Simulation summary

HISS predicts that the (010) surface of ZnSnPSb [Cc] (8.4 Å film) has a calculated band-gap energy of 1.2 eV. r2SCAN predicts that ErNiC2 [Amm2] has a calculated band-gap energy of 0.0 eV. HSE06 predicts that Mg2AgGaS4 [Fmm2] has a calculated band-gap energy of 3.3 eV. HSE06 predicts that a (001)-oriented TlNiO3 surface [Pnma] (5.2 Å slab) has a calculated band-gap energy of 1.5 eV. PBEsol gives a (11-20)-oriented Ni2AuSn4 surface [R-3m] (6.3 Å slab) a calculated band-gap energy of 0.0 eV. r²SCAN+rVV10 gives the (001) surface of TiV3 [Cmcm] (10.5 Å film) a calculated band-gap energy of 0.0 eV. HSE06 predicts that La2ScAlO6 [R-3] has a calculated band-gap energy of 6.2 eV. PBEsol gives the (11-20) surface of BaZrP2 [R-3m] (3.9 Å film) a calculated band-gap energy of 1.0 eV. HLE17 predicts that the (110) surface of ZrRhAs [F-43m] (8.5 Å film) has a calculated band-gap energy of 0.4 eV. HSE06 gives MgZn4S3Se2 [I-4m2] a calculated band-gap energy of 3.1 eV. HSE06 predicts that ZrTa2Si2 [P4/mbm] has a calculated band-gap energy of 0.0 eV. HSE06 predicts that a (100) film of Ta5Ga3 (about 10 Å thick, with Al for the outermost Ga) has a calculated band-gap energy of 0.0 eV. HSE12s+SOC predicts that a (11-20)-oriented SrSn2Ge2 surface [P-3m1] (9.6 Å slab) has a calculated band-gap energy of 0.0 eV. PBEsol predicts that the (110) surface of Y2RuCo [Fm-3m] (14.1 Å film) has a calculated band-gap energy of 0.0 eV. SG4 predicts that the (100) surface of Pt2GeBi [Pbcm] (7.8 Å film) has a calculated band-gap energy of 0.0 eV. r2SCAN gives the (100) surface of Ta4Ga2N [Pbam] (7.2 Å film) a calculated band-gap energy of 0.0 eV. HSE03 gives the (010) surface of AuAlS2 [P2/c] (7.1 Å film) a calculated band-gap energy of 2.4 eV. HSE06 gives the (11-20) surface of Ba5Sr2 [R-3m] (6.8 Å film) a calculated band-gap energy of 0.0 eV. HSE06 gives a (100)-oriented MgPb4Se5 surface [C2/m] (12.2 Å slab) a calculated band-gap energy of 1.5 eV. HSEsol gives the (100) surface of SrRu2SiP [I4mm] (8.2 Å film) a calculated band-gap energy of 0.0 eV. HSE06 gives Co2Ni3 [C2/m] (remark: doubtful: the cell isn't fully relaxed) a calculated band-gap energy of 0.0 eV. HSE06 predicts that a (11-20)-oriented La2Pt3PdSn2 surface [P3m1] (4.6 Å slab) has a calculated band-gap energy of 0.0 eV. r²SCAN+SOC gives a (001)-oriented LaSn surface [Cmcm] (11.0 Å slab) a calculated band-gap energy of 0.0 eV. r2SCAN predicts that VCr [Cmmm] has a calculated band-gap energy of 0.0 eV. HSE06 gives the (101) surface of Rb2ZrCl4Br2 [I4/m] (11.9 Å film) a calculated band-gap energy of 4.6 eV. Experimentally, bulk Rb2ZrCl4Br2 (alloy, Fm-3m) has an optical gap of 3.78 eV (optical band gap). HSE06 predicts that the (001) surface of V4Pd5 [I4/mmm] (3.7 Å film) has a calculated band-gap energy of 0.0 eV. optB88-vdW gives the (110) surface of NaPbIrH6 [F-43m] (5.2 Å film) a calculated band-gap energy of 2.3 eV. r²SCAN+SOC gives HfZrTi2As2 [Cmcm] a calculated band-gap energy of 0.0 eV. HSE06 gives RhPt8Pd2 [C2/m] a calculated band-gap energy of 0.0 eV. HSE06 gives SrTiSn3 [P63/mmc] a calculated band-gap energy of 0.0 eV. vdW-DF3-opt1 predicts that ordered BeHg0.5Zn0.5Te2 [P3m1] has a calculated band-gap energy of 0.7 eV. r2SCAN predicts that a (110)-oriented Ag4Si surface [P-42_1c] (7.7 Å slab) has a calculated band-gap energy of 0.0 eV.